{"formula": "ordered Mo0.75W0.25S3", "sg": "Cm", "xc": "r2SCAN+rVV10", "mean first-shell distance at the S site [Å]": 2.264}
{"formula": "C10H6Br6N2O2", "sg": "P-1", "xc": "LDA", "electron effective mass [m_e]": 1.50}
{"formula": "NbCr3C4", "sg": "Pm-3m", "xc": "SCAN+rVV10", "remark": "doubtful", "cell volume per atom [A^3/atom]": 9.7}
{"formula": "Cu6Fe2SnS8", "sg": "P-4m2", "case": "+3% biaxial strain parallel to (001)", "xc": "PBEsol", "remark": "not the ground state", "cell volume per atom [A^3/atom]": 17.5, "expt.": "unstrained Cu6Fe2SnS8 (P-4m2): volume = 18.22 Å³/atom (diffraction)"}
{"formula": "Mn3Rh", "sg": "P-4m2", "case": "+5.4% shear strain between [001] and [110]", "xc": "r2SCAN", "near-Fermi-level density of states (DOS, window half-width ≈ 0.4 eV) [states/eV per atom]": 0.644, "max. atomic spin moment ms [μ_B]": 3.324, "expt.": "unstrained Mn3Rh (Pm-3m): ordered moment = 3.5 μB (for Mn, triangular structure, neutron diffraction)"}
{"formula": "LuIrFeB2", "sg": "I-4m2", "xc": "MACE-MPA-0 (machine-learned potential)", "enthalpy of formation [eV/atom]": -0.56}
{"formula": "ordered Zn0.5Mg0.5Se", "sg": "P1", "xc": "PET-OMAD-S (machine-learned potential)", "VRH shear modulus G [GPa]": 18.19, "VRH-averaged elastic modulus E [GPa]": 48.99, "highest zone-center phonon frequency of the computed cell [1/cm]": 313.4, "energy per atom referenced to the Pmc21 atomic arrangement [meV per atom]": 2.834, "polycrystalline Poisson's ratio ν (Hill average)": 0.346, "vL (polycrystal) [km/s]": 4.274}
{"formula": "Na2O", "sg": "Fd-3m", "case": "-1% biaxial strain in the (111) plane", "xc": "r2SCAN0", "computed band-gap energy [eV]": 3.14}
{"formula": "VTe", "sg": "Cmcm", "case": "+2.4% [100] uniaxial strain, lateral dimensions fixed", "xc": "r2SCAN", "total magnetic moment per atom [μ_B/atom]": 0.00}
{"formula": "PbNi2Cl6", "sg": "P-31m", "xc": "DD-RSH-CAM", "total magnetic moment per atom [μ_B/atom]": 0.44}
{"formula": "C18H10S4", "sg": "P-1", "xc": "HSE06+D3(BJ)", "computed band-gap energy [eV]": 1.56}
{"formula": "GeH3Cl", "sg": "Cmc21", "case": "under 4 GPa pressure", "xc": "LDA", "computed band-gap energy [eV]": 4.17}